Simulation summary

cubic NaH [No. 216] was studied in PBE, where its bulk modulus equals 17 GPa. Experimentally, NaH (Fm-3m) has a bulk modulus of 19.4 GPa (powder, high-pressure X-ray diffraction). Within PBE, monoclinic Hf₄Ta₂V₇Mo₅ [No. 12] is found to have a bulk modulus of 186 GPa. trigonal HgPo [No. 152] was studied in r2SCAN+rVV10, where its bulk modulus equals 27 GPa. tetragonal AgInTe₂ [No. 115] was studied in r2SCAN+rVV10, where its bulk modulus equals 45 GPa. Measurements on AgInTe2 (chalcopyrite, I-42d) find a bulk modulus of 29.6 GPa. orthorhombic YbMgPb [No. 62] was studied in r2SCAN, where its bulk modulus equals 44 GPa. Al2TeO6 [P-31m] was studied in r2SCAN, where its bulk modulus equals 249 GPa. NiAs-type ScTe [No. 194] was studied in r2SCAN, where its bulk modulus equals 67 GPa. Within r2SCAN+rVV10, tetragonal UPSe [No. 129] is found to have a bulk modulus of 91 GPa.